At the DFT (r2SCAN) level, ordered AlAs0.5P0.5(102) surface [I-42d] shows a surface energy per unit area of 0.94 J/m2.
At the hybrid DFT (HSE06) level, SbB2O3F3 [P1] shows a theoretical Eg^dir of 6.75 eV.
According to DFT (r2SCAN), SrCoPd [P21/m] has a formation energy per atom of -0.34 eV atom⁻¹.
At the DFT (r2SCAN) level, RbAgSnBi2 [P2] shows a D_calc of 7.34 g/cm³, an energy relative to the most stable decomposition products of 58 meV per atom, an atomization energy per atom of 2.45 eV atom⁻¹ and a DOS(EF) of 0.29 per eV per atom.
At the DFT (r2SCAN) level, KGaH4 [Pnma] shows an atomic volume of 14.8 Å³/atom. Experiment gives it a volume of 15.26 Å³/atom (diffraction).
According to DFT (r2SCAN), VWSi2 [P2/m] (remark: the magnetic order is undecided) has a net magnetic moment μ of 0.00 μ_B/atom.
At the r²SCAN+U level, NiSiO4 [C2/m] shows a formation energy per atom of -1.90 eV atom⁻¹.
According to r²SCAN+rVV10, YBiCo2Se5 [P4/nmm] has an atomic volume of 22.4 Å³/atom.